Computed values

NiPdP (space group P-62m, No. 189), on the lattice of FeNiP by r²SCAN → avg. NN distance r_NN 2.275 Å, average nearest-neighbor distance at the 11-coordinate Pd site 2.562 Å
Sn2ZnPbSe4 (space group C2/m, No. 12) by HSE → computed lowest direct bandgap 0.996 eV
titanium trialuminide (space group P4/mmm, No. 123) by GGA-PBEsol → average DOS within approximately ±0.2 eV of the Fermi level 0.765 states/eV per atom, mean magnitude of the group velocity on the Fermi surface 3.952 10⁵ m/s, Drude plasma energy ħω_p averaged over directions 5.159 eV, intraband plasma frequency ω_p (E ∥ ab) 5.130 eV, ω_p ∥ c 5.216 eV, ⟨ρλ⟩ (orientational average) 9.662 10⁻¹⁶ Ω m²
AlRu2Ta (space group Fm-3m, No. 225), on the lattice of TaCo2Al by SCAN → computed VBM–CBM gap 0.0 eV
V2TaN (space group C2/m, No. 12) by r²SCAN → average volume per atom 12 Å³ per atom
Ta4Ti2ZrHfGe4 (space group Amm2, No. 38) by HSE → average volume per atom 18 Å³ per atom
CsBrF2 (space group P6_3/mmc, No. 194) by BLYP (remark: doubtful: it relaxed to a cell whose proportions differ from the given one's by over 8%; without LO-TO splitting) → top zone-centre optical mode 469 cm^-1
ordered Mg0.25Zn0.75Te (space group P-4m2, No. 115) by GW (G0W0@HSE06) → computed VBM–CBM gap 2.9 eV [measured: Mg0.25Zn0.75Te (alloy, F-43m): band gap 2.4 eV (UV-vis-NIR transmittance)]
niobium gallium carbide MAX phase (space group P6_3/mmc, No. 194), +2.4% biaxial strain in the (11-20) plane by WC → average DOS within approximately ±0.2 eV of the Fermi level 0.450 states/eV per atom, E_strain 17.59 meV per atom, half-trace of the in-plane stress tensor (compression negative) 8.185 GPa
HgCdSSe (space group R3m, No. 160) by r²SCAN → ΔE_f -0.5 eV atom⁻¹
Au4Rh3Ru (space group C222, No. 21) by GGA-PBEsol → density 16.40 g/cm3, avg. NN distance r_NN 2.756 Å, lattice parameter a 5.554 Å, cell parameter along the b axis 7.868 Å, lattice constant c 5.551 Å, average distance from Rh to its 12 nearest neighbors 2.780 Å
PdZn5 (space group P-62m) by r2SCAN+D3(BJ)-ATM → ΔE_f -0.3 eV atom⁻¹